CsPbCl3 (caesium lead chloride) in R3m, No. 160 (-1% biaxial strain in the (0001) plane) was studied in PBEsol (remark: without LO-TO splitting), where its top zone-centre optical mode equals 140 cm^-1. Within RPBE, pyrite-type TiO2 in Pa-3 is found to have a mean atomic volume of 10 A^3/atom. Experiment gives TiO2 (P42/mnm) a volume of 10.39 Å³/atom (300 K, diffraction). Within PBE, BaMnO3 (barium manganese trioxide) in P6_3mc, No. 186 (spins alternating (10-10) planes) is found to have a magnetic moment per atom of 0.0 μ_B/atom. Within rev-vdW-DF2, an atomically thin sheet of Cu2WS4 (copper tungsten sulfide) (+1% biaxial strain in its plane) is found to have an ionization energy of 5.8 eV. perovskite RbMnF3 in Pm-3m was studied in TPSS, where its magnetic moment per atom equals 0.0 μ_B/atom. ordered W0.5Mo0.5SSe in P-6m2, No. 187 was studied in PBE (remark: doubtful: it includes the strain energy of another functional's geometry), where its ΔE_f equals -0.7 eV atom⁻¹. Within PBE+D3(BJ), HfSnSe4 in P2/m, No. 10 (at 4 GPa) is found to have a length of lattice vector a of 5.720 Å, a b of 3.694 Å, a c of 6.543 Å, a ρ_calc of 7.365 g cm⁻³ and a mean distance to the closest neighbouring atom of 2.658 Å. PbHfO3 (lead hafnium oxide) in Pm-3m, No. 221 (on the lattice of PbTiO3) was studied in PBE0, where its theoretical lowest direct band-gap energy E_dir equals 4.143 eV. Measurements on unstrained PbHfO3 (perovskite, Pbam) find a band gap of 3.4 eV (optical measurement). Within MACE-MPA-0 (machine-learned potential), SbCrN in P4/nmm, No. 129 is found to have a mean atomic volume of 16 A^3/atom. Within PBEsol, YFe3 in R-3m, No. 166 is found to have a N(E) within ~0.4 eV of E_F of 1.038 states/eV per atom, a spin polarisation in the vicinity of the Fermi level of -11.30 % and a maximum site-projected spin moment of 1.950 Bohr magnetons. Experiment gives it an ordered moment of 1.77 μB (polycrystal, for Fe, 2 K, mean over Fe sites). ordered GaP0.25As0.5Sb0.25 in Cm, No. 8 was studied in PBE (remark: without LO-TO splitting), where its top zone-centre optical mode equals 331 cm^-1. MoAg in Cmmm, No. 65 (+0.8% biaxial strain in the (001) plane) was studied in PBEsol, where its maximum first-shell bond length around molybdenum equals 3.429 Å and its relative change in the (001) interplanar spacing equals -0.696 %. Pb2CGe in P-4m2, No. 115 was studied in revPBE, where its mean atomic volume equals 27 A^3/atom. AgBiS2 (silver bismuth sulphide) in R-3m, No. 166 (+3.6% uniaxial strain along [11-20]) was studied in WC, where its softest optical mode frequency at q = 0 (negative if unstable) equals 74.54 cm^-1. LiBS2 (lithium metathioborate) in P3m1, No. 156 was studied in LDA, where its incompressibility equals 68 GPa. Within PBEsol, half-Heusler NbCoSb (+1.6% biaxial strain in the (001) plane) is found to have a mean atomic volume of 17 A^3/atom. Within PBE, CoNi3Ge2Si2 in Pm, No. 6 is found to have a N(E) within ~0.2 eV of E_F of 0.302 states/eV per atom. Within HSE06, Al5InN6 in P31m (-3% biaxial strain in the (0001) plane) is found to have a theoretical lowest direct band-gap energy E_dir of 4.298 eV. Within LDA, ordered Sn0.25Si0.75O2 in R3m, No. 160 (at 1.5 GPa) is found to have a mean atomic volume of 19 A^3/atom. Within HSE06@PBE, LiInO2 in I41/amd is found to have a theoretical lowest direct band-gap energy E_dir of 3.780 eV. ordered In0.25Ga0.25Al0.5Sb in P-4m2, No. 115 (+2% uniaxial strain along [110]) was studied in PBE, where its ⟨ε_⊥⟩ equals -0.618 %. Sc3TiN4 in Pm-3m, No. 221 was studied in PBEsol (remark: without LO-TO splitting), where its top zone-centre optical mode equals 570 cm^-1. Within LDA, ordered Cd0.5Mg0.5Se in P-6m2, No. 187 (remark: doubtful: it includes the strain energy of another functional's geometry) is found to have a ΔE_f of -0.6 eV atom⁻¹. Within PBE, thortveitite-type cadmium diarsenate (+1.5% biaxial strain in the (001) plane) is found to have a maximum first-shell bond length around oxygen of 1.768 Å and a relative change in the (001) interplanar spacing of -1.829 %. ideal β-cristobalite GeO2 in Fd-3m was studied in PBEsol+D3(BJ), where its theoretical VBM–CBM gap equals 2.5 eV. When GeO2 (rutile, P42/mnm) is measured, the band gap is 4.68 eV. Within HSE06, ordered AlP0.6Sb0.4 in R3m, No. 160 is found to have a theoretical VBM–CBM gap of 0.8 eV. Within PBEsol, SnGe7 in P3m1 is found to have a length of lattice vector a of 4.088 Å, a c of 13.44 Å, a ρ_calc of 5.353 g cm⁻³ and a mean distance to the closest neighbouring atom of 2.481 Å. ordered NiGe0.5Si0.5 in P2_1, No. 4 was studied in PET-OMat-S (machine-learned potential), where its incompressibility equals 144 GPa. Within PBE, cubic cobaltosic oxide (+4.5% biaxial strain in the (001) plane) (remark: doubtful) is found to have a strain energy E_s of 15.60 meV atom⁻¹ and an average of the two in-plane principal stresses (tension taken as positive) of 6.815 GPa. 8H-SiC in P63mc (-3% uniaxial strain along [0001]) was studied in HSE06+D4, where its theoretical lowest direct band-gap energy E_dir equals 3.836 eV. Experiment gives unstrained SiC (cubic, F-43m) a smallest direct gap of 6.0 eV (300 K). GaAl2Sb3 in P3m1 was studied in PBEsol+D3(BJ), where its theoretical lowest direct band-gap energy E_dir equals 0.684 eV. cubic Laves phase lanthanum dialuminide was studied in PBEsol, where its N(E) within ~0.2 eV of E_F equals 0.630 states/eV per atom.